Simulation summary

Compound	Space group	Case	Functional	Remark	Volume [Å³/atom]	measured
cubic Ir₇Ta	Fm3̄m	-	PBEsol	-	14.4	-
tetragonal NiCoCaSi₂	P4₂/mmc	-	SevenNet-0 (machine-learned potential)	-	15.2	-
BaYSe2F	P4/mmm	-	HSE06	-	27.0	-
trigonal Zn₆STe₅	P3m1	-	LDA	-	25.3	-
monoclinic InLaNa₂Se₄	P2/m	-	PET-MAD-S 1.6 (machine-learned potential)	-	26.3	-
Pb5CdSeTe5	P3m1	-	GFN1-xTB (tight binding)	-	29.3	-
monoclinic Hg₂Cs₂Te₃	C2/m	-	PET-OMat-S (machine-learned potential)	-	44.6	-
trigonal ZnEu₂H₆	P3̄m1	-	PBEsol	-	10.1	-
cubic BiHgBaNa	F4̄3m	-	r2SCAN	-	33.7	-
trigonal mercuric oxide	P3₂21	+1% uniaxial strain parallel to [112̄0]	rev-vdW-DF2	-	16.7	unstrained HgO (Imm2): volume 16.13 Å³/atom (diffraction)
tetragonal Sn₃Cd₂ZnO₆	P4mm	external pressure of 2 GPa	rev-vdW-DF2	-	16.1	-
cubic CoTaSi	F4̄3m	-	LDA	-	14.1	-
tetragonal lithium aluminate	I4̄2d	ordered variant in I4̄	PBEsol	-	10.1	LiAlO2 (P41212): volume 10.52 Å³/atom (diffraction)
C6H5ClN2O2	Pc	at 2 GPa	r²SCAN+D3(BJ)	doubtful: the cell isn't fully relaxed	9.4	C6H5ClN2O2 (Pc) at ambient pressure: volume 11.31 Å³/atom (293 K, diffraction)
orthorhombic Ga₂InPdLa	Imm2	-	PBEsol	-	21.1	-
monoclinic Mo₃Ti₄	C2/m	+1.5% (100) biaxial strain	r2SCAN	-	16.3	-